DFT results

| crystal | space group | case | method | remark | result | experiment |
|---|---|---|---|---|---|---|
| BaPt2P2 | I4/mmm | P_Pt[0], calculated in a cell of 25 atoms | r²SCAN | - | average displacement of first-nearest-neighbor atoms away from the defect site 0.014 Å; max. displacement of host atoms 0.085 Å | - |
| Pd6Ag2Cu3 | R-3m | - | PET-OMat-S (machine-learned potential) | - | bulk modulus B_0 140 GPa | - |
| La6SbTe3S2 | C2/m | (010) slab, slab thickness = 19.6 Å | r2SCAN+SOC | doubtful: it includes the strain energy of another functional's geometry | surface energy 0.89 J/m² | - |
| Mn2CuAs2O8 | P-1 | - | PBEsol | - | bulk modulus B_0 73 GPa | - |
| Mn3Ni | I4/mmm | Mo_Mn (site 1 of 2), on 1 of 24 sublattice sites | PBEsol | doubtful | DOS near E_F (about ±0.4 eV) 1.172 states/eV per atom; spin polarization near the Fermi level 20.81 %; total spin magnetic moment of the cell 10.93 μB; largest local magnetic moment (spin contribution) 1.498 μB | - |
| MgPd2Al2 | P-1 | - | SOGGA | - | average volume per atom 15.7 Å³ per atom | - |
| ordered Zr0.25Ti0.75O2 | Pm | - | PBEsol | - | median ħω of optical transitions 6.218 eV; mixing enthalpy with respect to Pnma TiO2 and Pnma ZrO2 27.25 meV/atom | - |
| ordered Sn0.4Ge0.6 | C2/m | - | HSE06 | - | DOS near E_F (about ±0.4 eV) 0.051 states/eV per atom | - |
| LaPd2Ga | P63/mmc | - | PET-MAD-S 1.6 (machine-learned potential) | without LO-TO splitting | highest Γ-point phonon frequency 187 cm-1 | - |
| CaPtP | Pmc21 | (110) slab, slab thickness = 3.8 Å | HISS | - | E_vac − E_VBM 2.86 eV | - |
| ordered BaAg2Sn0.5Ge1.5 | P-4m2 | Ge_i[0], calculated in a cell of 30 atoms | HSE12 | - | DOS near E_F (about ±0.4 eV) 0.317 states/eV per atom | - |
| Cd3S2Te | Fdd2 | (010) slab, slab thickness = 12.8 Å | LDA | - | electron affinity (EA) 4.60 eV | - |
| tantalum metal | Fd-3m | - | HISS | - | calculated band gap E_g 0.00 eV | Ta (Im-3m): band gap 0 eV (a metal, no gap) |
| Y5NiPb3 | P63/mcm | Ag_Ni, on 1 of 4 sublattice sites | HSE06 | - | substitution energy E_sub 0.34 eV | - |
| BaCaNi2Si2 | P4mm | Lu substituting for Ba, 1 in 4 | rev-vdW-DF2 | - | DOS near E_F (about ±0.4 eV) 0.704 states/eV per atom | - |
| Ta5Mo3 | P4/mmm | - | MACE-MPA-0 (machine-learned potential) | without LO-TO splitting | highest Γ-point phonon frequency 219 cm-1 | - |
| PtAg5 | - | thin film exposing the (10-10) face, ~13 Å thick ({11-20} of the parent hexagonal lattice) | HSE06 | - | calculated band gap E_g 0.00 eV | - |
| Fe3Co2Ni | P3m1 | (11-20) slab, slab thickness = 7.3 Å | LDA | not the ground state | net spin moment 1.92 Bohr magnetons per atom | - |
| Nb2VAu2 | I4/mmm | (001) slab, slab thickness = 7.6 Å | mBEEF | doubtful | DOS near E_F (about ±0.2 eV) 1.046 states/eV per atom | - |
| MgNiSi3 | I4mm | neutral Si-on-Mg antisite, 25-atom cell, from the pure elements | LDA | doubtful: it includes the strain energy of another functional's geometry | formation energy 1.35 eV | - |
| Ca4AlSn3 | C2/c | Sc_Ca, on 1 of 16 sublattice sites | LDA | doubtful: it includes the strain energy of another functional's geometry | substitution energy E_sub 0.53 eV | - |
| Cu2HfS3 | C2/m | - | r²SCAN | - | ΔH_f -1.04 eV per atom | - |
| Sc6GeTe5 | C2/m | - | SOGGA | - | calculated band gap E_g 0.00 eV | - |
| Au8Sb | I4/mmm | - | SevenNet-l3i5 (machine-learned potential) | - | lowest optical-branch frequency at the BZ center (negative for an imaginary mode) 33.33 cm-1 | - |
| La4RuZn2 | C2/m | - | r²SCAN | - | ΔH_f -0.29 eV per atom | - |
| Zr2Sn3S5Se5 | P3m1 | Cl substituting for S (site 3 of 5), 1 in 15 | rVV10 | doubtful: the moment doesn't fit the electron count, so bands are partly filled on this k-mesh | total spin magnetic moment of the cell 0.574 μB; largest local magnetic moment (spin contribution) 0.103 μB | - |
| ordered In0.25Al0.75As | P3m1 | - | HSE06 | - | average volume per atom 24.2 Å³ per atom | - |
| Pd3TeS2 | R32 | - | HSE06 | - | DOS near E_F (about ±0.4 eV) 0.441 states/eV per atom | - |
| ZrSnSe4 | C2/m | sheet, 1 layer | TM | - | calculated band gap E_g 0.00 eV | - |
| KSnFBr2 | P21/m | - | HSE12s | - | calculated E_g (direct) 3.837 eV | - |
| PdGeS2Te | C2/m | - | r2SCAN+rVV10 | - | calculated density 5.085 g/cm³; nearest-neighbor distance averaged over all atoms 2.329 Å; lattice parameter a 14.74 Å; b-axis lattice constant 3.573 Å; c lattice constant 9.661 Å; ∠(a, c) of the conventional cell 107.8 degrees | - |
| Ca6PdAu5 | C2/m | Ba_Ca (next to 6 Au and 2 Pd), on 1 of 18 sublattice sites | optB88-vdW | - | DOS near E_F (about ±0.4 eV) 0.571 states/eV per atom | - |